Simulation summary

In2GaN3 (P-3m1) (5 GPa) was studied in DFT (PBEsol) (remark: without LO-TO splitting), where its highest phonon wavenumber at q = 0 (without LO–TO splitting) equals 579 cm-1. YAlO3 (R-3) was studied in DFT (PBEsol) (remark: without LO-TO splitting), where its highest phonon wavenumber at q = 0 (without LO–TO splitting) equals 669 cm-1. Within hybrid DFT (HSE06), Sr2ScNbO6 (Fm-3m) (remark: without LO-TO splitting) is found to have a highest phonon wavenumber at q = 0 (without LO–TO splitting) of 874 cm-1. NaRbBi2S4 (C2) was studied in PET-OMAD-S (machine-learned potential) (remark: without LO-TO splitting), where its highest phonon wavenumber at q = 0 (without LO–TO splitting) equals 262 cm-1. Ga2AlPSb2 (P3m1) (+1% (10-10) biaxial strain) was studied in PET-OMat-S (machine-learned potential) (remark: without LO-TO splitting), where its highest phonon wavenumber at q = 0 (without LO–TO splitting) equals 326 cm-1. Within DFT (r2SCAN), BaMgPd2Zn2 (P-3m1) (remark: without LO-TO splitting) is found to have a highest phonon wavenumber at q = 0 (without LO–TO splitting) of 237 cm-1. Within PET-MAD-S 1.6 (machine-learned potential), Ag2ZnGeTe4 (I-42m) (remark: without LO-TO splitting) is found to have a highest phonon wavenumber at q = 0 (without LO–TO splitting) of 218 cm-1. Within SevenNet-0 (machine-learned potential), SrO (P42/mnm) (on the lattice of BaO) (remark: without LO-TO splitting) is found to have a highest phonon wavenumber at q = 0 (without LO–TO splitting) of 323 cm-1. Experiment gives unstrained SrO (Fm-3m) a highest zone-centre phonon of 224.2 cm⁻¹ (TO mode). Within DFT (r2SCAN), In3BN2P2 (P-4m2) (+0.75% (001) biaxial strain) (remark: without LO-TO splitting) is found to have a highest phonon wavenumber at q = 0 (without LO–TO splitting) of 640 cm-1. Within hybrid DFT (HSE06), Ag2In2SeS3 (C2) (remark: without LO-TO splitting) is found to have a highest phonon wavenumber at q = 0 (without LO–TO splitting) of 323 cm-1. Nb10SnPb (C2/m) (-1.5% strain applied along the [100] axis) was studied in PET-OMAD-S (machine-learned potential) (remark: without LO-TO splitting), where its highest phonon wavenumber at q = 0 (without LO–TO splitting) equals 238 cm-1. Ni3InN (Pm-3m) was studied in hybrid DFT (HSE06) (remark: without LO-TO splitting), where its highest phonon wavenumber at q = 0 (without LO–TO splitting) equals 560 cm-1. Within DFT (r2SCAN), Cs2Y2S3Te (P3m1) (-1.5% biaxial strain in the (0001) plane) (remark: without LO-TO splitting) is found to have a highest phonon wavenumber at q = 0 (without LO–TO splitting) of 295 cm-1. Within DFT (r2SCAN), BeZn2Ge3As6 (C2) (remark: without LO-TO splitting) is found to have a highest phonon wavenumber at q = 0 (without LO–TO splitting) of 515 cm-1. SrCaSb4 (P-1) (-0.5% biaxial strain in the (001) plane) was studied in DFT (r2SCAN) (remark: without LO-TO splitting), where its highest phonon wavenumber at q = 0 (without LO–TO splitting) equals 175 cm-1. Ta2Pd (P4/nmm) was studied in DFT (PBEsol) (remark: without LO-TO splitting), where its highest phonon wavenumber at q = 0 (without LO–TO splitting) equals 191 cm-1.